Computed values

r²SCAN run on α-chromic oxide finished: volume = 9.6 A^3/atom [expt.: volume 9.66 Å³/atom (diffraction)]
r²SCAN run on barium oxide (Ba3O) (Cmme, no. 67) finished: volume = 55.5 A^3/atom